Simulation summary

Task: estimate the DFT (PBEsol) result for rock-salt BaSe (Fm-3m) (-1% uniaxial strain along [111]).
Answer: mean atomic volume 35 Å^3/atom
Experiment gives unstrained BaSe (Fm-3m) a volume of 35.94 Å³/atom (diffraction).

Task: estimate the WC result for beta-BeO.
Answer: computed bandgap 7.1 eV
Measurements on BeO (P63mc) find a band gap of 10.6 eV.

Q: What does r2SCAN meta-GGA give for C15 Rh2La?
A: The electron-phonon coupling constant λ is 0.323 and the mean free path of electrons at 300 K is 6.676 nm.

Q: What does PET-OMAD-S (machine-learned potential) give for Al2ScN3 (No. 119)?
A: The formation enthalpy is -1.5 eV atom⁻¹.

Task: estimate the rVV10 result for D022 Al3Ti (P = 3 GPa) (remark: without LO-TO splitting).
Answer: highest Γ-point phonon frequency 364 cm⁻¹

Task: estimate the EAM (force field) result for Ag3Ti (No. 123) (remark: without LO-TO splitting).
Answer: highest Γ-point phonon frequency 224 cm⁻¹

Q: What does DFT (PBEsol) give for fcc Ir (No. 225) (under biaxial strain of +1.5% in the (001) plane)?
A: The computed bandgap is 0.0 eV.
When unstrained Ir (fcc, Fm-3m) is measured, the band gap is 0 eV (a metal, no gap).

Q: What does PET-OMAD-S (machine-learned potential) give for diamond cubic Si (No. 227)?
A: The K0 is 88 GPa.
When Si (Fd-3m) is measured, the bulk modulus is 99 GPa (diamond).

Task: estimate the PET-OMat-S+D3(BJ) (machine-learned potential) result for zincblende ZnSe (under biaxial strain of -1% in the (111) plane).
Answer: mean atomic volume 22 Å^3/atom
Experimentally, unstrained ZnSe (F-43m) has a volume of 22.55 Å³/atom (diffraction).

Q: What does DFT (PBE) give for PbF2 (No. 225)?
A: The Hill-averaged Poisson ratio is 0.347, the longitudinal sound speed in the polycrystalline material is 3.589 km/s, the polycrystalline transverse sound velocity is 1.736 km/s and the θD from the mean sound velocity is 221.9 K.
In experiments on it, the Poisson's ratio is 0.334 (fluorite, 298 K, Hill average of single-crystal elastic constants, resonance), the longitudinal speed of sound is 3.431 km/s (fluorite, single crystal, 300 K, Hill average of single-crystal constants, ultrasonic pulse), the transverse speed of sound is 1.7 km/s (fluorite, 298 K, Hill average of single-crystal elastic constants, resonance) and the Debye temperature is 225 K (cubic, single crystal).

Task: estimate the DFT (PBEsol) result for KO (No. 194).
Answer: mass per unit volume 2.588 g/cc, mean nearest-neighbour (NN) spacing 2.127 angstrom, length of lattice vector a 4.280 angstrom, unit-cell edge length c 8.911 angstrom and mean bond length between the K site and its 6 nearest neighbours 2.730 angstrom
In the lab, KO (Cmce) shows a density of 2.4 g/cm³.

Q: What does DFT (PBEsol) give for GaAlSb2 (R-3m)?
A: The lowest zone-center optical phonon frequency (negative if imaginary) is 80.89 cm⁻¹.